First-principles data

- clinopyroxene MgGeO$_{3}$, uniaxial [001] strain of +3.6%, laterally clamped: GGA-PBEsol (remark: doubtful) shortest distance from Ge to its first shell of neighbours 1.722 Å
- GaAlN2 (R-3m), +2% biaxial strain in the (0001) plane, other dimensions held: GGA-PBEsol static permittivity 39.2
- Co$_{4}$Pd$_{3}$Ni (Amm2, #38): WC net moment 1.09 μB/atom
- SnSiO$_{4}$ (Cmmm, #65), +1.5% biaxial strain parallel to (001), zero out-of-plane strain: GGA-PBE theoretical band gap 1.46 eV
- B2 TiPt (Pm-3m): optB88-vdW density of states within about 0.2 eV of the Fermi level 1.486 states/eV per atom, mean Fermi velocity 3.742 10⁵ m/s, elastic constant C11 177.3 GPa, elastic constant C12 208.6 GPa
- Cs$_{2}$PtC$_{2}$ (P$\bar{3}$m1, #164): TPSS (remark: doubtful) hole mass (harmonic mean over directions) 0.394 m_e
- AuCu2Sn3 (P-3m1): GGA-PBE volume 21.1 Å³/atom
- SrBi$_{3}$ (Pm$\bar{3}$m, #221), at the lattice parameters of CaBi$_{3}$: PET-MAD-S 1.6 (machine-learned potential) longitudinal speed of sound in a polycrystal 2.725 km/s, transverse speed of sound in a polycrystal 1.106 km/s, elastic Debye temperature 119.2 K
- tetragonal perovskite BaTiO$_{3}$, (001) plane strained biaxially by -1.5%: rigid-ion Morse (force field) (remark: doubtful) lowest optical phonon at the zone centre (negative if imaginary) 194.4 cm⁻¹
- SrAl2HfO6 (P4/mmm): GGA-PBE volume 10.2 Å³/atom
- BaCaHfZrO6 (Pmmm), on the lattice of BaPbHfZrO6: GGA-PBEsol mean electron mass 0.49 m_e
- In$_{2}$SbAs (Pmm2, #25): LDA energy of formation -0.13 eV/atom
- GaPSe4 (I-4), -2.4% biaxial strain in the (001) plane: PET-OMat-S (machine-learned potential) volume 27.5 Å³/atom
- MnP-type PdSi (Pnma, #62), (001) plane strained biaxially by +1.5%: GGA-PBE volume 15.3 Å³/atom; vs measured: unstrained PdSi (Pnma): volume = 14.65 Å³/atom (diffraction)
- CrSO6 (P4mm): r2SCAN+rVV10 density of states within about 0.2 eV of the Fermi level 0.147 states/eV per atom
- Zn$_{3}$InAlO$_{6}$ (R3m, #160), (0001) plane strained biaxially by +1%: PET-OMat-S (machine-learned potential) energy relative to the unstrained cell 1.808 meV/atom, mean in-plane stress, positive in tension 2.352 GPa
- Fe$_{2}$Ru$_{3}$Ni$_{3}$ (Pmmm, #47), uniaxial [010] strain of +1.2%: GGA-PBE net moment 0.78 μB/atom
- CrCTe (Pmn2$_{1}$, #31), (010) plane strained biaxially by +1%: GGA-PBE net moment 0.72 μB/atom
- AgAsF$_{4}$ (Cmmm, #65), pressurized to 8 GPa: BLYP volume 15.3 Å³/atom
- WSeTe, sheet, uniaxial strain ε$_{xx}$ = +6%, x ∥ shortest lattice vector: GGA-PBE transverse strain in the plane -1.668 %
- HfZr$_{3}$O$_{8}$ (P$\bar{4}$m2, #115), (001) plane strained biaxially by +1.5%: PBE0@PBE theoretical smallest direct gap 6.685 eV
- AgIn (R$\bar{3}$m, #166): r2SCAN+rVV10 (remark: doubtful: it includes the strain energy of another functional's geometry) energy of formation 0.02 eV/atom
- Tl2CO3 (P63/mcm): GGA-PBEsol volume 16.3 Å³/atom
- Sn2SSe (R-3m), R-3m order with 50% unlike pairs: LAK (remark: doubtful: it includes the strain energy of another functional's geometry) energy relative to the R-3m order with 12% unlike pairs 0.431 meV/atom